Computed values

| compound | symmetry | case | theory | remark | result | experiment |
|---|---|---|---|---|---|---|
| ScGaAl2O6 | P-3m1 | - | PBEsol | - | formation energy -2.89 eV atom⁻¹ | - |
| AlB3N4 | Imm2 | - | rVV10 | - | formation energy -0.91 eV atom⁻¹ | - |
| Cd5S3Se2 | Cm | - | PBE | - | shortest Cd–X distance (X in the first shell) 2.565 Å; longest Cd bond length in the first coordination shell 2.680 Å | - |
| As₂S₃ | - | two-dimensional structure, with the lattice vectors of As₂Se₃ | PBE | - | ionization potential 5.74 eV | - |
| PtNiCu | P3m1 | - | r2SCAN | doubtful: it includes the strain energy of another functional's geometry | formation energy -0.03 eV atom⁻¹ | - |
| NiSi2 | Fm-3m | - | rSCAN | - | mean density of states in a window of roughly ±0.2 eV centred on EF 0.271 states/eV per atom; avg. Fermi velocity vF 7.239 10⁵ m/s | - |
| wurtzite CdSe | - | (0001) in-plane biaxial strain of +0.8% | PBEsol | - | energy relative to the unstrained structure 0.736 meV/atom; mean in-plane normal stress in the tension-positive convention 0.655 GPa | - |
| tetragonal AgIn₂S₄ | I4/mmm, tetragonal | - | PBE | - | formation energy 0.08 eV atom⁻¹ | - |
| HfTa3Si4 | Pm | - | MACE-MPA-0 (machine-learned potential) | without LO-TO splitting | highest-frequency Γ mode without LO–TO splitting 424 cm-1 | - |
| orthorhombic PbSiGe₂ | Pmm2, orthorhombic | +6.75% [100]/[001] shear strain | WC | - | mean density of states in a window of roughly ±0.2 eV centred on EF 0.111 states/eV per atom | - |
| cubic LaAlO₃ | - | (001) in-plane biaxial strain of +1.6% | PBEsol+D3(BJ) | - | energy relative to the unstrained structure 6.913 meV/atom; mean in-plane normal stress in the tension-positive convention 6.327 GPa | - |
| cubic WS₃ | Pm3̄m, cubic | - | r2SCAN | doubtful: it includes the strain energy of another functional's geometry | formation energy -0.04 eV atom⁻¹ | - |
| rock-salt PbSe | Fm3̄m, cubic | (111) in-plane biaxial strain of -1% | PBEsol | - | energy relative to the unstrained structure 1.333 meV/atom; mean in-plane normal stress in the tension-positive convention -0.675 GPa | - |
| TiSi | Cmmm | -1.2% uniaxial strain along [001] | MACE-MPA-0 (machine-learned potential) | - | energy relative to the unstrained structure 0.822 meV/atom; applied uniaxial stress (σ > 0 for tension) -1.514 GPa | - |
| monoclinic ZrSiGeO₆ | P2, monoclinic | - | PBE | - | cell length a 5.358 Å; b 6.167 Å; lattice constant c 5.691 Å; ρ 2.856 g/cm³; average distance from each atom to its closest neighbor 1.708 Å; lattice angle β of the conventional cell 117.1 degrees | - |
| trigonal RbAgI₂ | P3̄m1, trigonal | under 3 GPa pressure | WC | without LO-TO splitting | highest-frequency Γ mode without LO–TO splitting 127 cm-1 | - |
| hexagonal ordered In₀.₅Ga₀.₅Se₀.₅Te₀.₅ | P6₃mc, hexagonal | - | r2SCAN+D3(BJ) | - | formation energy -0.47 eV atom⁻¹ | - |
| NbTa2Al6 | C222 | - | PBEsol | - | calculated VBM–CBM gap 0.00 eV | - |
| WMo₂S₄TeSe | - | two-dimensional structure, ε_biax = +1.5% in plane | PBE | doubtful | electron affinity χ 3.71 eV | - |
| rhombohedral BaZrPCl | R3m, rhombohedral | - | PET-OMat-S (machine-learned potential) | - | polycrystalline shear modulus in the Voigt-Reuss-Hill approximation 19.59 GPa; Young's modulus (Voigt–Reuss–Hill average) 51.00 GPa; elastic stiffness c11 70.18 GPa; elastic stiffness c12 27.27 GPa; elastic stiffness c13 31.19 GPa; elastic stiffness c33 66.28 GPa | - |
| rhombohedral RuIrSi₄ | R3̄m, rhombohedral | (0001) in-plane biaxial strain of -0.5% | PET-MAD-S 1.6 (machine-learned potential) | doubtful: it relaxed to a cell whose proportions differ from the given one's by over 8% | V/N 15.1 Å^3/atom | - |
| CaO | - | under 9 GPa pressure | PBE+D3(BJ) | without LO-TO splitting | highest-frequency Γ mode without LO–TO splitting 333 cm-1 | CaO (Fm-3m) at ambient pressure: highest zone-centre phonon 311 cm⁻¹ |
| monoclinic ordered Sc₀.₅In₀.₅N | C2/m, monoclinic | (001) in-plane biaxial strain of -0.75% | PET-MAD-S 1.6 (machine-learned potential) | - | V/N 11.8 Å^3/atom | - |
| trigonal HgZn₂S₃ | P3m1, trigonal | - | SCAN | doubtful: it includes the strain energy of another functional's geometry | formation energy -0.66 eV atom⁻¹ | - |
| YAl2 | Fd-3m | -1% biaxial strain in the (001) plane | r2SCAN | - | mean density of states in a window of roughly ±0.2 eV centred on EF 0.528 states/eV per atom | - |
| orthorhombic SrPbHf₂O₆ | Amm2, orthorhombic | - | PBEsol | - | formation energy -3.06 eV atom⁻¹ | - |
| orthorhombic MnNi | Amm2, orthorhombic | +1% uniaxial deformation along [010] | PBEsol | - | net spin moment 0.00 Bohr magnetons per atom | - |
| rhombohedral ordered AlP₀.₇₅As₀.₂₅ | R3̄m, rhombohedral | - | PBEsol | - | V/N 16.5 Å^3/atom | - |
| CdScS2Cl | P2/m | - | HSE06 | - | calculated smallest direct gap 2.027 eV | - |
| trigonal NbW₂C₂N | P3m1, trigonal | (0001) in-plane biaxial strain of +3% | LDA | - | lattice strain perpendicular to the (0001) planes -1.076 % | - |
| orthorhombic CdInGaS₄ | P222, orthorhombic | - | r2SCAN | - | me* 0.22 mₑ | - |
| trigonal SrMgCuBi₂ | P3m1, trigonal | - | PBE | - | formation energy -0.28 eV atom⁻¹ | - |